DFT results

With r2SCAN meta-GGA, we obtain for Zr6In2N (Fm-3m) a volume of 20.3 Å3/atom. Measurements on InSb (F-43m) find a volume of 33.98 Å³/atom (diffraction). Calculations on zinc-blende InSb (F-43m, cubic) with r2SCAN meta-GGA yield a volume of 35.2 Å3/atom.